Calculated properties

According to GGA-PBEsol, a (100)-oriented LaAu₂ZnGa surface (I-4m2, #119) (4.3 Å film) has a specific surface energy of 1.2 J m⁻².

According to r2SCAN+SOC, a neutral Rh antisite on the Nb site in NbRhPtPd (I-4m2, #119) (32-atom cell, from the pure elements) has an E_form of 2.2 eV.

According to r2SCAN meta-GGA, a neutral Nb vacancy in NbRu3Al2 (P4/mmm) (24-atom cell, from the pure elements) (remark: doubtful) has an E_form of 4.4 eV.

At the r2SCAN meta-GGA level, Zn4AsP7 (P1) shows an effective mass of electrons of 0.48 m₀.

According to HSE06 hybrid DFT, MgTiPdIn (P4mm, #99) has a DOS near EF (about ±0.4 eV) of 0.488 states/eV per atom, an isotropic shear modulus μ (Hill approximation) of 37.05 GPa, a VRH-averaged elastic modulus E of 96.61 GPa, a second-order elastic constant C11 of 120.5 GPa, a second-order elastic constant C12 of 62.05 GPa and a second-order elastic constant C13 of 68.47 GPa.

In experiments on Cu2ZnSnSe4 (I-4), the band gap is 0.93 eV (tetragonal (kesterite or stannite), 300 K, spectroscopic ellipsometry). At the HISS level, kesterite-type copper zinc tin selenide (remark: doubtful) shows a calculated largest gap near EF of 1.414 eV.

According to GGA-PBEsol, a (101)-oriented IrIn₂ surface (I4/mcm, #140) (10.7 Å film) has a vacuum work function of 4.4 eV.

At the optB86b-vdW level, GeAsSe (C2/m, #12) (remark: doubtful: it includes the strain energy of another functional's geometry) shows a formation energy per atom of -0.1 eV atom⁻¹.

According to rVV10, the neutral F interstitial in Hf₂ZrTi₂S₁₀ (P-3m1, #164) (45-atom cell, from the pure elements) has an E_form of -1.3 eV.

At the r2SCAN meta-GGA level, a neutral Nb antisite on the Ru site in NbRuFePt (Pmmm, #47) (32-atom cell, from the pure elements) shows an E_form of 0.9 eV.

At the DFT-LDA level, a 2D form of niobium oxydibromide (P-1, #2) (1 layer) (remark: doubtful) shows a directionally averaged hole effective mass (harmonic mean) of 5.657 m₀.

At the HSE06 hybrid DFT level, a (110)-oriented ordered Ba₀.₇₅Ca₀.₂₅ surface (P4/mmm, #123) (6.8 Å film) (remark: doubtful: it includes the strain energy of another functional's geometry) shows a specific surface energy of 0.3 J m⁻².

At the r2SCAN-L level, vanadium monoboride (Pnma, #62) shows a DOS near EF (about ±0.4 eV) of 0.304 states/eV per atom.

At the HSE06 hybrid DFT level, a 2D form of Bi₂Sb₂S₃Te₃ shows an ionisation energy of 5.4 eV.

According to DFT-LDA, a neutral As monovacancy in Y₆As₂PS₃ (P-1, #2) (36-atom cell) has a DOS near EF (about ±0.4 eV) of 0.355 states/eV per atom.

According to GGA-PBEsol, Cu-site Co in L12 AuCu₃ (1 in 24) has a DOS near EF (about ±0.4 eV) of 0.382 states/eV per atom, a spin polarisation near the Fermi level of -21.34 %, a total spin magnetic moment of the cell of 1.013 Bohr magnetons and a maximum local spin moment of 1.299 Bohr magnetons.

According to GGA-PBEsol, B-site Cl in HfFe₅B₂ (Immm, #71) (25% Cl) has a DOS near EF (about ±0.4 eV) of 0.875 states/eV per atom, a spin polarisation near the Fermi level of -35.62 %, a total spin magnetic moment of the cell of 16.19 Bohr magnetons and a maximum local spin moment of 1.826 Bohr magnetons.

According to TM, LaY₄Al₂ (R-3m, #166) has a DOS near EF (about ±0.2 eV) of 0.875 states/eV per atom.

At the HSE06 hybrid DFT level, a neutral Zr vacancy (site 2 of 5) in Hf2Zr5C3N4 (Cm) (42-atom cell, from the pure elements) (remark: doubtful: it includes the strain energy of another functional's geometry) shows an E_form of 6.3 eV.

According to r2SCAN+SOC, a neutral Pd monovacancy in PdZn₅ (P-62m, #189) (36-atom cell) has a DOS near EF (about ±0.4 eV) of 0.248 states/eV per atom.

In the lab, ZnTe (F-43m) shows a band gap of 2.26 eV (cubic, 300 K). At the DD-RSH-CAM level, zinc-blende ZnTe shows a calculated largest gap near EF of 2.500 eV and a calculated energy separation between the highest filled and lowest empty states of 2.500 eV.

In experiments on ThN (Fm-3m), the volume is 17.07 Å³/atom (diffraction). At the GGA-PBEsol level, rock-salt thorium nitride shows a volume of 17 Å³ per atom.

At the GGA-PBEsol level, a (10-10)-oriented MoNiAs surface (P-62m, #189) (5.2 Å film) shows a calculated energy band gap of 0.0 eV.

At the DFT-LDA level, ZrAgAl (P6₃/mmc, #194) (remark: doubtful: it includes the strain energy of another functional's geometry) shows a formation energy per atom of -0.3 eV atom⁻¹.